Calculated properties

tin tetrafluoride (#139) / r2SCAN+rVV10 / heat of formation -2.67 eV per atom; vs expt.: formation enthalpy = -1188 kJ/mol (298.15 K)
RbCdBO3 (P213) / HSE06 / heat of formation -1.92 eV per atom
Lu3Mg2Ge3 (P63/mcm) / r2SCAN / heat of formation -0.65 eV per atom
PbBeGeO4 (#146) / r2SCAN / heat of formation -1.98 eV per atom
niobium diantimonide (#12) / r2SCAN / heat of formation -0.32 eV per atom
TaNbNF7 (#46) / r2SCAN+D4 / heat of formation -3.05 eV per atom
calcium chlorite (#12) / r2SCAN+rVV10 / heat of formation -0.95 eV per atom; vs expt.: Ca(ClO2)2 (phase not stated): formation enthalpy = -162.1 kcal/mol, or -1.004 eV/atom (298 K)
ammonium bromide (#215) / r2SCAN+rVV10 / heat of formation -0.60 eV per atom; vs expt.: NH4Br (solid, Pm-3m): formation enthalpy = -270.8 kJ/mol (298 K)
ThSeS (#62) / r2SCAN / heat of formation -2.23 eV per atom
Li4In2H (#65) / r2SCAN+rVV10 / heat of formation -0.34 eV per atom
CdGeCl4 (#156) / r2SCAN+D4 / heat of formation -1.14 eV per atom
strontia (#187) / r2SCAN / heat of formation -2.77 eV per atom; vs expt.: SrO (NaCl type, Fm-3m): formation enthalpy = -592 kJ/mol (298 K)
Ga2SnGeO2(BO3)2 (#11) / r2SCAN+rVV10 / heat of formation -2.09 eV per atom
cubic antiperovskite Ca3SbN / r2SCAN+rVV10 / heat of formation -1.33 eV per atom
Ba2Sc2Pb2O (#139) / LDA / heat of formation -1.40 eV per atom
RbK7ZnSn (#156) / r2SCAN / heat of formation -0.06 eV per atom
Lu2TcAl (Fm-3m) / r2SCAN+rVV10 / heat of formation -0.27 eV per atom
Ga4B6P7O28(PO4)3 (P-4) / r2SCAN / heat of formation -2.39 eV per atom
CdBr2·H2O (#62) / r2SCAN+rVV10 / heat of formation -1.03 eV per atom
vacancy-ordered double perovskite rubidium hexabromostannate (#225) / r2SCAN+rVV10 / heat of formation -1.40 eV per atom
CaGeO3 (C2/c) / r2SCAN+rVV10 / heat of formation -2.54 eV per atom; vs expt.: CaGeO3 (P-1): formation enthalpy = -1280 kJ/mol (298 K, thermochemical tables)
RbAgCl2 (Cmcm) / HSE06 / heat of formation -1.36 eV per atom
FrGeCl3 (#160) / r2SCAN+rVV10 / heat of formation -1.58 eV per atom
RbGeS2 (#12) / r2SCAN+rVV10 / heat of formation -0.89 eV per atom